magnesium mercury sulfide (MgHg2S3) (space group Cm, No. 8), Imm2 ordered phase | LAK | computed energy gap: 1.19 eV
high tridymite (silica), sheared by +2.25% between the [11-20] and [0001] axes | non-SCC DFTB (tight binding) | energy difference ΔE with respect to the unstrained lattice: 1.217 meV per atom | shear stress τ: 1.069 GPa
anatase titanium dioxide, sheared by +0.75% between the [001] and [110] axes | PBEsol | computed energy gap: 2.08 eV; vs experiment: unstrained TiO2 (anatase, I41/amd): band gap = 3.2 eV
C4H6N4O3S2 (space group P-1, No. 2), P = 2 GPa | DD-r²SCANH | computed minimum direct band gap: 5.849 eV
Br1 F1 Na1 (space group I4/mmm, No. 139) | LDA | electron band mass: 0.63 m_0
Ba1 Mo2 O11 Se2 (space group Cmc21, No. 36), (010)-plane biaxial strain: +0.75% | PET-MAD-S 1.6 (machine-learned potential) | energy difference ΔE with respect to the unstrained lattice: 0.562 meV per atom | mean in-plane normal stress in the tension-positive convention: 0.789 GPa
zirconium cobalt arsenide (ZrCoAs) (space group P4/nmm, No. 129), in the ZrIrAs lattice | HISS | D(E) averaged from about 0.2 eV below to about 0.2 eV above EF: 0.249 states/eV per atom
InBi (space group P4/mmm), at 1 GPa | PET-OMAD-S (machine-learned potential) | volume per atom: 27.8 Å^3/atom; vs experiment: InBi (P4/nmm) at ambient pressure: volume = 29.88 Å³/atom (diffraction)
C8H8BrNO2 (space group P21), at 1 GPa | DD-RSH-CAM | computed energy gap: 4.93 eV
SnO2 (space group Fd-3m), -3.6% uniaxial strain along [110], other dimensions held | SevenNet-0 (machine-learned potential) | energy difference ΔE with respect to the unstrained lattice: 9.823 meV per atom | uniaxial stress (tension positive): -5.812 GPa
Ba2 Br2 Mg1 S2 (space group I4/mmm, No. 139), (001)-plane biaxial strain: +1.2% | r2SCAN | volume per atom: 29.8 Å^3/atom
As2 Ge1 O7 (space group P63/m, No. 176), in the SiAs2O7 lattice | DD-r²SCANH | computed energy gap: 7.08 eV
vanadium aluminum carbide (V6Al2C) (space group Immm, No. 71) | PBEsol | volume per atom: 12.8 Å^3/atom
LiLuTe2 (space group R-3m) | PBEsol | K0: 37 GPa
Ni-Cu-Al compound NiCuAl2 (space group Imm2, No. 44) | AM05 | computed energy gap: 0.00 eV
VNbO4 (space group C2/c) | PET-OMat-S (machine-learned potential) | volume per atom: 10.7 Å^3/atom
Cd5 S3 Te3 Zn1 (space group Cm, No. 8) | HSE06 | computed minimum direct band gap: 1.528 eV
Nb-Ir-Cu-Al compound NbIrCuAl (space group P-43m, No. 215) | PBEsol+DMFT | maximum long-time d-shell magnetic moment in the paramagnetic phase: 0.055 μ_B | largest instantaneous d-shell magnetic moment: 1.718 μ_B | quasiparticle mass enhancement: 1.060
Hf-Pt-Mn compound HfPtMn (space group I4mm, No. 107) | r2SCAN | longitudinal sound speed in the polycrystalline material: 4.024 km s⁻¹ | transverse acoustic velocity vT in polycrystalline form: 2.087 km s⁻¹ | ΘD (elastic): 270.6 K
Sr-Ir-Ga compound Sr2IrGa2 (space group C2/m, No. 12) | HSE06 | formation enthalpy: -0.49 eV per atom
Ga1 Na1 S1 Se1 (space group P3m1, No. 156) | rev-vdW-DF2 | computed energy gap: 0.00 eV
RbMnBi (space group P4/nmm) | LDA | volume per atom: 29.5 Å^3/atom
Sc-Pt-Cu compound ScPt2Cu (space group P4/mmm, No. 123) | vdW-DF3-opt2 | volume per atom: 15.0 Å^3/atom
Mo2 Pt1 Se2 Te4 (space group P-6m2, No. 187), (0001)-plane biaxial strain: +1% | r2SCAN | D(E) averaged from about 0.2 eV below to about 0.2 eV above EF: 0.351 states/eV per atom